Al1 As1 O4 in I4̄, tetragonal
functional: r2SCAN meta-GGA
ordinary refractive index: 1.513
index of refraction for c-polarized light: 1.520
experiment: Al1 As1 O4 (alarsite, P3121): refractive index 1.596 (at 589 nm, in the basal plane); Al1 As1 O4 (alloy, P42/mnm): refractive index 1.95 (at 589 nm, along c)

N3 P1 Ti1 in Amm2, orthorhombic
functional: r2SCAN meta-GGA
mass-specific isochoric heat capacity at 298 K: 0.634 J g⁻¹ K⁻¹

Pd1 Sr1 Zn1 in Pnma, orthorhombic
functional: r2SCAN meta-GGA
temperature coefficient of resistivity at 300 K: 0.35 % per K
resistivity ρ at T = 77 K: 3.2 uOhm cm
lowest 8 nm nanowire resistivity among the three axes at 300 K: 25 uOhm cm
300 K current-weighted mean free path of conduction electrons: 12 nm
Drude lifetime τD at T = 300 K: 17 fs
electronic part of the thermal conductivity at 300 K derived from the electrical resistivity via the W–F law: 47 W/(m K)

Lu1 O4 W1 in P2/c, monoclinic
functional: r²SCAN+U
heat capacity per unit mass at 300 K: 0.273 J g⁻¹ K⁻¹

orthorhombic Cu₂GeSe₃
functional: r2SCAN meta-GGA
remark: without LO-TO splitting
highest optical phonon frequency at Γ: 270 cm^-1

Cu3 Nb1 Se1 Te3 in R3m, rhombohedral
functional: r²SCAN and r²SCAN+rVV10
remark: signs depend on the cell's orientation
22 component of the linear electro-optic tensor r: -1.52 pm/V
33 component of the linear electro-optic tensor r: 0.60 pm/V
51 component of the linear electro-optic tensor r: -0.48 pm/V
13 component of the linear electro-optic tensor r: -0.20 pm/V

Cu2 S2 Se1 Sn1 in Cmc2₁, orthorhombic
functional: HSE06 with spin–orbit coupling
intrinsic carrier concentration at 600 K: 4.9e+16 cm⁻³
intrinsic carrier concentration at 900 K: 8e+17 cm⁻³

Ag1 Cu2 Se4 V1 in P4̄2m, tetragonal
functional: r2SCAN meta-GGA
F_vib(50 K): 30 meV/atom
F_vib(100 K): 25 meV/atom
F_vib(200 K): 3 meV/atom
F_vib(298 K): -29 meV/atom
F_vib(600 K): -171 meV/atom
F_vib(1000 K): -419 meV/atom

Cu2MgGeSe4 in I-42m
functional: r2SCAN meta-GGA
√⟨u_c²⟩ of Cu at 298 K: 0.140 Å
u_rms of Cu perpendicular to c at 298 K: 0.134 Å
√⟨u_c²⟩ of Mg at 298 K: 0.134 Å
u_rms of Mg perpendicular to c at 298 K: 0.118 Å
√⟨u_c²⟩ of Ge at 298 K: 0.094 Å
u_rms of Ge perpendicular to c at 298 K: 0.097 Å

(NH4)2NaInF6 in Fm-3m, holes
functional: r²SCAN with spin–orbit coupling
remark: The holes are so heavy that they may hop rather than move in bands, which the calculation assumes
thermoelectric power (TEP) at 600 K with doping of 1e+18 per cubic centimetre: 933 uV/K
thermoelectric power (TEP) at 600 K with doping of 1e+19 per cubic centimetre: 735 uV/K
thermoelectric power (TEP) at 600 K with doping of 1e+20 per cubic centimetre: 537 uV/K
thermoelectric power (TEP) at 600 K with doping of 1e+21 per cubic centimetre: 338 uV/K

CrB-type YGe in Cmcm
functional: r2SCAN meta-GGA
transition temperature Tc calculated with μ* set to 0.10: 0.14 K
transition temperature Tc calculated with μ* set to 0.16: 0.00 K

BaCa2BiAs in P4mm, electrons
functional: r²SCAN with spin–orbit coupling
thermoelectric power (TEP) at 900 K with doping of 1e+18 per cubic centimetre: -597 uV/K
thermoelectric power (TEP) at 900 K with doping of 1e+19 per cubic centimetre: -403 uV/K
thermoelectric power (TEP) at 900 K with doping of 1e+20 per cubic centimetre: -232 uV/K
thermoelectric power (TEP) at 900 K with doping of 1e+21 per cubic centimetre: -115 uV/K